Computed values

Ga2PSb (space group P3m1), -2% biaxial strain in the (0001) plane
functional: BLYP
volume: 26.4 Å³/atom

GeO6Si2 (space group C2, monoclinic), uniaxial strain ε = -0.75% along [001]
functional: rigid-ion Morse (force field)
volume: 13.7 Å³/atom

MoNbS8W2 (space group P3m1, trigonal), (0001)-plane biaxial strain: -1%
functional: GFN1-xTB (tight binding)
volume: 16.7 Å³/atom

ordered InSe0.5S0.5 (space group P-6m2, hexagonal), (0001)-plane biaxial strain: +2%
functional: PBE+D3(BJ)
volume: 28.4 Å³/atom

ordered RuGe0.5Si0.5 (space group P4/mmm, tetragonal)
functional: DFT (r2SCAN)
volume: 13.0 Å³/atom

InMg2O2P (space group I4/mmm, tetragonal)
functional: DFT (PBEsol)
volume: 14.4 Å³/atom

rock-salt KBr (space group Fm-3m)
functional: DFT (r2SCAN)
volume: 36.1 Å³/atom
expt.: volume = 35.69 Å³/atom (diffraction)

niobium iron antimonide (NbFeSb) (space group F-43m, cubic)
functional: DFT (PBE)
volume: 17.6 Å³/atom

La2VCrO6 (space group P4/mmm)
functional: PET-OMat-S (machine-learned potential)
volume: 12.2 Å³/atom

B2NP (space group P3m1, trigonal)
functional: DFT-LDA
volume: 8.5 Å³/atom

ordered Si0.5Sn0.5 (space group Fmmm, orthorhombic), (010)-plane biaxial strain: -3.6%
functional: PET-OMat-S (machine-learned potential)
volume: 28.0 Å³/atom

C3Ge2PbSi4 (space group P3m1, trigonal)
functional: DFT (PBEsol)
volume: 15.0 Å³/atom

InGaSe2 (space group P63mc), -0.5% biaxial strain in the (0001) plane
functional: PET-OMat-S+D3(BJ) (machine-learned potential)
volume: 26.8 Å³/atom

C5Si7 (space group P3m1, trigonal)
functional: DFT (PBEsol)
volume: 11.7 Å³/atom

I2LaN2Sb (space group Pmm2, orthorhombic)
functional: vdW-DF
volume: 31.1 Å³/atom

ordered Ge0.7Si0.3 (space group R3m, rhombohedral), uniaxial strain ε = +1.5% along [0001]
functional: GFN1-xTB (tight binding)
volume: 23.8 Å³/atom